BaMnF4 in Cmc21, no. 36; HSE06 (remark: not the ground state); V/N 16 A^3/atom [lab value: volume 15.93 Å³/atom (245 K, diffraction)]
Rh2As2TeSe in P21; PET-OMAD-S (machine-learned potential); aggregate shear-wave velocity VS 2.877 km/s; Debye characteristic temperature from elastic data 360.7 K
Pb2CdSTe2 (11-20) in P-3m1, no. 164, 10.8 Å thick; HSE06; calculated energy gap 1.5 eV
PdAu2Sn4 (010) in C2/m, no. 12, 6.3 Å thick; vdW-DF3-opt2; vacuum work function 4.6 eV
AuAl (001) in P4/nmm, no. 129, 10.5 Å thick; r²SCAN; average nearest-neighbor distance ⟨dNN⟩ 2.552 Å; film thickness (nucleus to nucleus) 8.437 Å; shortest interatomic distance 2.487 Å
Ca4GeSe5 in I4, Sn substituting for Ge, 1 in 4; HSE06; calculated largest energy gap near the Fermi level 2.508 eV; calculated ε(lowest unoccupied) − ε(highest occupied) 2.508 eV
CaMg3C6 in Pm; GLLB-SC; conduction-band effective mass 0.65 mₑ
HfTiN2 in R3m, neutral N vacancy (next to 3 Hf and 1 Ti), 28-atom cell, from the pure elements; PBEsol; formation enthalpy 3.8 eV
Pb4Se3Te (100) in Imm2, no. 44, 9.3 Å thick; PBEsol; average nearest-neighbor distance ⟨dNN⟩ 2.953 Å; film thickness (nucleus to nucleus) 6.409 Å; shortest interatomic distance 2.899 Å
Pd2TeSe6 (0001) in P-31m, no. 162, 4.8 Å thick; HSE06; calculated energy gap 0.8 eV
Mn3Ge2 (10-11) in R-3m, no. 166, 8.4 Å thick; PBEsol+DMFT; largest local d moment surviving at long times in the paramagnet 2.000 μB; instantaneous d-shell moment (maximum over sites) 2.718 μB; quasiparticle mass renormalisation 2.962
NbVO5 in P4/nmm, no. 129, neutral vacancy on the vanadium sublattice, 28 atoms per supercell; mBJ; total magnetic moment per cell 5 μB; maximum site-projected spin moment 1.066 μB
SrLaIr2Ge4 (010) in Amm2, no. 38, 11.0 Å thick; r²SCAN; surface energy σ 1.2 J/m2
Sc2Te in I4/mmm, no. 139, neutral interstitial hydrogen atom, Sc-rich limit, 30-atom supercell; SOGGA (remark: doubtful: it includes the strain energy of another functional's geometry); formation enthalpy -0.9 eV
RhCoZnSn in F-43m, no. 216; SevenNet-0 (machine-learned potential); formation energy from the elements -0.2 eV/atom
Mo2S3Te in Pmc21, no. 26, neutral vacancy on the sulfur sublattice (site 3 of 3), 24-atom cell, chemical potentials of the pure elements; SevenNet-l3i5 (machine-learned potential) (remark: doubtful: it includes the strain energy of another functional's geometry); formation enthalpy 2.2 eV